Computed values

Mn₃Ni (space group I4/mmm); revTPSS; calculated band gap: 0.0 eV
AuFe₃(001) slab (space group P4/mmm); r2SCAN; work function: 4.5 eV
Ba₃Mn₂O₈ (space group R-3m); DFT (HSE06); band gap of the HSE06 run from which G0W0 starts: 3.51 eV
As2Te2S (space group R-3m); HSE06; calculated least direct gap: 1.07 eV; calculated band gap with spin-orbit coupling: 0.82 eV
N₂SrZr (space group R-3m); AFQMC on cohesion (with the RPA's size correction); cohesive energy by AFQMC: 5.94 eV per atom; share of the cohesive energy that comes from correlation: 43 %
Y3Co3Ru (space group Cmcm); r2SCAN; net moment: 0.0 μB per atom
Ti4O3N (space group Pm-3m); r2SCAN; energy of formation: -2.4 eV per atom
Pd₃Ti₂(001) slab (space group Cmcm); r2SCAN; surface energy: 1.7 J/m²
Ru₅Si₄W (space group R-3m); r2SCAN (remark: the magnetic order is undecided); largest atomic moment: 0.34 μB; magnetisation: 0.06 T; size of the spin polarisation at Fermi level: 44 %; lead of parallel spins over the best other order: 2 meV per magnetic atom
Cr₅Ga (space group P-3m1); r2SCAN; net moment: 0.5 μB per atom
MgO₃V (space group Cmcm); r2SCAN+DMFT on the frontier bands at 600 K, paramagnetic; gap of the paramagnet by DMFT on the frontier bands: 3.97 eV; lasting local moment by DMFT on the frontier bands: 1 μB
AgAlSnS4 (space group I-4); r2SCAN; density: 3.75 g/cm³; energy above competing phases: 28 meV/atom; cohesive energy: 3.78 eV/atom
KGa3 (space group I-4m2), (100) surface; r2SCAN; work function: 3.2 eV
lithium niobite (LiNbO₂); r2SCAN+rVV10; bulk modulus: 171 GPa
Ir₅Y₆ (space group I4/mmm), double counting: fixed, bands: r2scan, kelvin: 600; r2SCAN+DMFT at 600 K with a fixed double counting; magnetic ions' share of the states at the poorer edge of the gap by DMFT, taken as 0 if there is no gap or a wide band sets it: 0.00 %
O₆RhSc₃ (space group R-3); HSE06; calculated band gap: 3.9 eV
NaScSe₂ (space group R-3m); r2SCAN; energy of formation: -1.8 eV per atom
Ge₃Ni₂O₈ (space group Cmce); r2SCAN+U; energy of formation: -1.7 eV per atom
HfVW(013) slab (space group Imma); r2SCAN; work function: 3.9 eV
Ag₂Ga₂SSe₃ (space group C2); HSE06; calculated band gap: 1.6 eV
Fe₁₆Hf₆Si₇ (space group Fm-3m); r2SCAN; energy of formation: -0.4 eV per atom
Cu₃O₄Si (space group P4/n); r2SCANh; volume: 12 Å³ per atom
Ni₃Sb (space group Pmmn); PBEsol; volume: 12 Å³ per atom [observed: volume = 13.02 Å³/atom (diffraction)]
B₂Cr₅P (space group I4/mcm); PBEsol; bulk modulus: 290 GPa
chalcopyrite InLiTe₂(102) slab; r2SCAN; surface energy: 0.4 J/m²
CuAu-I-type MnPt(102) slab; r2SCAN; work function: 4.1 eV
Ru₃Ta (space group P-6m2); the RPA on the bulk modulus (on r2SCAN's orbitals); bulk modulus by the RPA: 276 GPa
half-Heusler LiMgSb; the RPA on formation and cohesion (on r2SCAN's orbitals); formation energy by the RPA: -0.501 eV per atom; cohesive energy by the RPA: 2.35 eV per atom
Se₅Zr (space group Cmcm); HSE06; calculated band gap: 0.0 eV
Ba₃O₉Y₄ (space group R-3m); r2SCAN+rVV10; volume: 17 Å³ per atom
Co₃Ta (space group R-3m); r2SCAN; energy of formation: -0.1 eV per atom
TiWP2 (space group P-3m1), reaction: anode_Li; the RPA on a reaction (on r2SCAN's orbitals, with some energies from r2SCAN) (remark: from its rivals); mean voltage with Li down to 0.05 V by the RPA: 0.66 V